DFT results

| Compound | Space group | Case | Theory | Remark | Result | measured |
|---|---|---|---|---|---|---|
| sodium tin trifluoride | R-3, No. 148 | - | rev-vdW-DF2 | - | density 3.39 g/cc; formation energy ΔE_cp relative to the most competing phases 27 meV per atom | - |
| Sr2Pb3 | P4/mbm, No. 127 | - | r2SCAN meta-GGA | - | magnetic moment 0.00 μB/atom | - |
| AgCrS2 | R-3m | - | r2SCAN meta-GGA | - | density 4.78 g/cc; cohesive energy E_c 3.81 eV atom⁻¹ | - |
| B-type dysprosium sesquioxide | - | compare: structure | RPBE | 4f levels left out | volume calculated with the RPBE functional 14.40 Å³ per atom; ΔE_f (RPBE) -3.342 eV atom⁻¹ | Dy2O3 (Ia-3): volume 15.01 Å³/atom (diffraction), formation enthalpy -445.8 kcal/mol (298 K, combustion calorimetry) |
| Rb2FeF6 | I4/mmm, No. 139 | - | r2SCAN meta-GGA | - | density 3.77 g/cc; formation energy ΔE_cp relative to the most competing phases -29 meV per atom; cohesive energy E_c 3.99 eV atom⁻¹ | - |
| AgGaTe2 | I-42d | - | r²SCAN+rVV10 | - | volume per atom 30.1 Å³ per atom | volume 29.51 Å³/atom (diffraction) |
| CaNi2Pb | P4mm | double counting: fixed, kelvin: 600 | PBEsol+DMFT at 600 K with a fixed double counting, paramagnetic | - | DMFT-calculated electronic gap of the paramagnet 0.0 eV; mass enhancement m*/m from DFT+DMFT 1.8; DMFT Sommerfeld coefficient C_el/T per formula unit 27.8 mJ/(mol K²); maximum persistent local magnetic moment along one axis in the paramagnetic state (DMFT) 0.3 μB; largest DMFT instantaneous on-site magnetic moment (z component) 1.02 μB | - |
| Mn2RuPd9 | Cmmm, No. 65 | - | r2SCAN meta-GGA | - | volume per atom 14.9 Å³ per atom | - |
| PbNdO2I | Cmcm | - | DFT (PBE) | 4f moments left out | magnetic moment 0.00 μB/atom | - |
| LiScTiO4 | Ima2 | - | r2SCAN meta-GGA | - | formation energy -3.29 eV atom⁻¹ | - |
| LiF | Fm-3m | - | PBEsol, Reuss's bound at 300 K | - | Reuss-averaged bulk modulus at 300 K (PBEsol) 61 GPa | bulk modulus 67.1 GPa (rocksalt, 293 K) |
| K3FeTe2O9 | P63/mmc, No. 194 | - | HSE06 hybrid DFT | - | calculated band gap 3.41 eV | - |
| CrMoO4 | Pc | - | r²SCAN+U | - | formation energy -2.12 eV atom⁻¹ | - |
| rock-salt rubidium chloride | - | - | DFT (PBE) | - | density 2.67 g/cc; formation energy ΔE_cp relative to the most competing phases -1268 meV per atom; cohesive energy E_c 3.09 eV atom⁻¹ | density 2.76 g/cm³ (cubic, 298 K), cohesive energy 152.9 kcal/mol, or 3.315 eV per atom (298 K) |
| KB2H7 | C2, No. 5 | - | r2SCAN meta-GGA | - | formation energy -0.28 eV atom⁻¹ | - |
| HeCoF3 | I4/mcm | - | HSE06 hybrid DFT | - | formation energy -1.77 eV atom⁻¹ | - |